beta-SnF2 [P212121] was studied in PET-MAD-S 1.6 (machine-learned potential) (remark: doubtful: it relaxed to a cell whose proportions differ from the given one's by over 8%), where its atomic volume equals 18.0 Å³/atom. As measured, it has a volume of 18.11 Å³/atom (diffraction).
Ni3Bi4 [C2/m] was studied in PBE, where its atomic volume equals 21.5 Å³/atom.
Hf2ZrTiS2Se6 [Cm] was studied in r²SCAN+D3(BJ), where its atomic volume equals 23.8 Å³/atom.
TaNb2Si9C12 [P31m] was studied in GFN1-xTB (tight binding), where its atomic volume equals 11.9 Å³/atom.
SnO2 [Pbca] was studied in PBEsol, where its atomic volume equals 12.7 Å³/atom. In the lab, SnO2 (P42/mnm) shows a volume of 11.97 Å³/atom (diffraction).
Within PET-OMAD-S (machine-learned potential), RuIr [P4/mmm] is found to have an atomic volume of 13.7 Å³/atom.
AuAg3In2 [Pm] was studied in PET-OMat-S (machine-learned potential), where its atomic volume equals 19.5 Å³/atom.
Within MACE-MPA-0 (machine-learned potential), CsCdIBr2 [P4/mmm] is found to have an atomic volume of 38.9 Å³/atom.